Crystal	Symmetry	Case	Theory	Remark	Result	experimental value
trigonal Si3Ge2Sn	P3m1	phosphorus replacing germanium (PGe) (next to 4 Si), under +1% of biaxial strain in the (0001) plane (on the ordered crystal's own axes), 1 in 8	HSE06	doubtful	net μ_spin per cell 0.500 Bohr magnetons; largest local magnetic moment (spin contribution) 0.011 Bohr magnetons	-
SnPtS4	P2/m	-	PET-MAD-S 1.6+D3(BJ) (machine-learned potential)	-	atomic volume 20.7 Å^3/atom	-
defect chalcopyrite CdGa2Se4	I-4	-	PBE	-	atomic volume 27.0 Å^3/atom	volume 25.28 Å³/atom (diffraction)
SnGeSe4	-	neutral tin vacancy (VSn) in a sheet, 36-atom cell	PBE	-	thickness t measured between outermost atomic centres 3.281 Å; avg. 1NN radial relaxation around the defect (+ outward, − inward) -0.164 Å; largest displacement of a host atom 0.689 Å	-
Sb4Se3SI4	Pm	-	PBE+D3(BJ)	-	crystallographic density Dx 5.775 g/cm3; average nearest-neighbor distance ⟨dNN⟩ 2.792 Å; lattice constant a 8.580 Å; lattice constant b 4.096 Å; c-axis length 10.34 Å; conventional-cell β 90.40 °	-
trigonal CaZn2AsSb	P3m1	-	MACE-MPA-0 (machine-learned potential)	-	atomic volume 23.9 Å^3/atom	-
orthorhombic Sr2PdO3	Immm	neutral oxygen vacancy (VO) (next to 2 Pd), 30-atom cell, from the pure elements	optB86b-vdW	doubtful: it includes the strain energy of another functional's geometry	energy of formation 3.05 eV	-
wurtzite AlN	P6_3mc	(10-10) slab, 10.8 Å film	PBE+D3	-	VBM depth below vacuum 5.63 eV	AlN (P63mc): ionisation energy 9.5 eV (air-exposed epitaxial film, unchanged after sputter and anneal, synchrotron ARUPS)